Task: estimate the Tersoff (force field) result for ordered Si0.5Ge0.5 (space group R3m) (ε_biax = +1.6% in the (0001) plane).
Answer: strain-induced change in total energy 6.610 meV per atom and mean biaxial stress (tension positive) 3.045 GPa

Q: What does PET-MAD-S 1.6+D3(BJ) (machine-learned potential) give for Li4SrN2 (space group I41/amd)?
A: The mean atomic volume is 14 Å³ per atom.

Task: estimate the PBEsol result for BaSrZr2O6 (space group Pmm2) (ε_biax = -1.5% in the (001) plane).
Answer: calculated E_g^dir 3.606 eV

Q: What does LDA give for CdS (space group P-6m2) (remark: doubtful)?
A: The near-Fermi-level density of states (DOS, window half-width ≈ 0.4 eV) is 0.231 states/eV per atom.

Task: estimate the PBE+D3(BJ) result for ordered AlSe0.5S0.5 (space group P-6m2) (ε_biax = +0.8% in the (0001) plane).
Answer: relative change in the (0001) interplanar spacing -0.427 %

Q: What does PBE give for a freestanding sheet of ScSbSeTe2 (uniaxial strain of -0.5% parallel to the shortest primitive vector)?
A: The strain-induced change in total energy is 0.160 meV per atom and the uniaxial stress (tension positive) is -0.308 N/m.

Task: estimate the rVV10 result for NbMo2PtS8 (space group P-6m2).
Answer: near-Fermi-level density of states (DOS, window half-width ≈ 0.4 eV) 0.422 states/eV per atom

Task: estimate the PBEsol result for ordered PtGe0.5Si0.5 (space group Pmc21) (remark: doubtful: it includes the strain energy of another functional's geometry).
Answer: ΔE_f -0.6 eV atom⁻¹

Task: estimate the CHGNet 0.3.0+D3(BJ) (machine-learned potential) result for WSSe (space group P-3m1) (remark: without LO-TO splitting).
Answer: maximum zone-center phonon frequency (no LO-TO splitting) 382 cm-1
In the lab, WSSe (Janus 2H-type monolayer, P3m1) shows a highest zone-centre phonon of 420 cm⁻¹ (monolayer, 298 K, Raman).

Q: What does PET-OMAD-S (machine-learned potential) give for ZrSiC2 (space group P3m1)?
A: The c11 is 280.8 GPa, the c12 is 93.74 GPa, the c13 is 90.50 GPa, the c33 is 352.5 GPa and the c44 is -62.35 GPa.

Task: estimate the PBE+D3(BJ) result for ordered PtS1.5Se0.5 (space group P3m1).
Answer: ΔE_f -0.4 eV atom⁻¹

Q: What does PBEsol give for CuInSn2 (space group P-6m2)?
A: The ΔE_f is 0.0 eV atom⁻¹.

Q: What does GW (G0W0@PBE) give for CsSrBr3 (cesium strontium bromide) (space group P1) (under 2 GPa)?
A: The calculated E_g^dir is 6.600 eV.

Task: estimate the HSE06@PBE result for GaBNAs (space group P-6m2) (+1% [11-20] uniaxial strain).
Answer: calculated E_g 1.0 eV

Task: estimate the PBE result for YLaAl2O6 (space group P-3m1) (remark: without LO-TO splitting).
Answer: maximum zone-center phonon frequency (no LO-TO splitting) 855 cm-1

Q: What does PBE give for AlGaP2 (space group P3m1) (+2% biaxial strain in the (0001) plane, other dimensions held)?
A: The directionally averaged hole effective mass (harmonic mean) is 0.368 m0, the strain-induced change in total energy is 9.064 meV per atom and the mean biaxial stress (tension positive) is 3.634 GPa.

Q: What does PBEsol give for ordered Ti0.75Zr0.25Si (space group Pmmm)?
A: The near-Fermi-level density of states (DOS, window half-width ≈ 0.2 eV) is 0.570 states/eV per atom.

Q: What does GFN1-xTB (tight binding) give for ordered Ge0.625Sn0.375 (space group P3m1) (-2.4% [0001] uniaxial strain)?
A: The strain-induced change in total energy is 4.566 meV per atom and the uniaxial tensile stress (negative in compression) is -2.268 GPa.

Task: estimate the HSE06@PBE result for GeSi2N4 (space group Pm) (ε_biax = -3% in the (100) plane).
Answer: calculated E_g 5.5 eV

Task: estimate the PBE result for HfTiV2O8 (space group Cmm2) (-2.4% [100] uniaxial strain).
Answer: near-Fermi-level density of states (DOS, window half-width ≈ 0.4 eV) 0.339 states/eV per atom, maximum spin magnetic moment on a single atom 1.275 Bohr magnetons, strain-induced change in total energy 6.307 meV per atom and uniaxial tensile stress (negative in compression) -7.334 GPa

Task: estimate the SevenNet-0 (machine-learned potential) result for PdPt3SiGe3 (space group Pm).
Answer: mean atomic volume 16 Å³ per atom

Q: What does r²SCAN give for AgInTe2 (space group I-42d)?
A: The temperature of fusion (T_fus) is 919.9 K.
In the lab, AgInTe2 (I-42d) shows a melting point of 692 °C.

Q: What does PBEsol give for spinel tricobalt tetrasulfide (ε_biax = -1% in the (001) plane)?
A: The mean atomic volume is 14 Å³ per atom.
As measured, unstrained Co3S4 (Fd-3m) has a volume of 14.84 Å³/atom (diffraction).

Task: estimate the PBE result for AgCuAs2S2 (space group Pmn21) (-1% biaxial strain in the (010) plane).
Answer: maximum first-shell bond length around copper 2.442 Å and relative change in the (010) interplanar spacing 0.834 %